First-principles data

cubic inverse perovskite Ca3SiO by LDA → theoretical band gap 0.00 eV [experiment: Ca3SiO (Pnma): band gap = 0.87 eV (powder, diffuse reflectance)]
InWO3 (space group Pm-3m), R3c starting geometry by LDA (VWN) → theoretical band gap 0.00 eV
SiGe (space group R-3m) by HSEsol → theoretical band gap 0.95 eV [experiment: Si0.5Ge0.5 (alloy, amorphous): optical gap = 1.45 eV (film, hydrogenated a-Si,Ge:H, about 50 at.% Ge, glow discharge, Tauc plot)]
CaGeO3 perovskite (space group Pnma) by HSE06 → theoretical band gap 3.83 eV
1T-HfSe2 (space group P-3m1) by r2SCAN+rVV10 → theoretical band gap 0.81 eV [experiment: band gap = 1.13 eV (1T octahedral layered)]
FeNiB2 (space group Amm2), +1.2% (001) biaxial strain by PBE → theoretical band gap 0.00 eV
In2SeS, sheet, +1.5% biaxial strain in its plane by HSE06@PBE → theoretical band gap 2.28 eV
Ga4PBi2Sb (space group I-42m) by PBE → theoretical band gap 0.00 eV
HfTiN (space group Pmn2_1), +0.8% uniaxial strain parallel to [010] by r2SCAN → theoretical band gap 0.00 eV
PdZnP4 (space group Pc), -3% uniaxial strain parallel to [001] by PBE → theoretical band gap 0.27 eV
GaB3N3As (space group Cm), under 3 GPa by HSE06@PBE → theoretical band gap 1.19 eV
SnSbF (space group P-6m2), under 8 GPa by PBEsol → theoretical band gap 0.00 eV
MgSnN2 (space group P3m1), under 20 GPa by HSE06 → theoretical band gap 1.34 eV [experiment: MgSnN2 (alloy, Fm-3m) at ambient pressure: band gap = 2.3 eV]
Mo3Si5C8 (space group P3m1), +2% (10-10) biaxial strain, out-of-plane dimension fixed by r2SCAN → theoretical band gap 0.00 eV
Co2InAs (space group P21) by PBEsol → theoretical band gap 0.00 eV
MgZnO2 (space group P3m1) by mBJ → theoretical band gap 3.51 eV [experiment: Mg0.5Zn0.5O (alloy): band gap = 4.5 eV (film)]